KAlO2 (Pbca): calculated and measured properties

### Volume
| source | value | notes |
|---|---|---|
| measured | 14.35 Å³/atom | diffraction |
| measured | 14.35 Å³/atom | 300 K, diffraction |
| HSE06 hybrid DFT | 14.38 Å³/atom | calculated |
| r2SCAN meta-GGA | 14.25 Å³/atom | calculated |
| MACE-MPA-0+D3(BJ) (machine-learned potential) | 14.44 Å³/atom | calculated |
| r2SCAN+rVV10 | 14.07 Å³/atom | calculated |
| GGA-PBEsol | 14.23 Å³/atom | calculated |
| DFT-LDA | 13.54 Å³/atom | calculated |

### Formation energy
| source | value | notes |
|---|---|---|
| measured | -1141 kJ/mol, or -2.956 eV/atom | formation enthalpy, 298 K |
| HSE06 hybrid DFT | -2.648 eV/atom | calculated |
| r2SCAN+rVV10 | -2.851 eV/atom | calculated |
| r2SCAN meta-GGA | -2.811 eV/atom | calculated |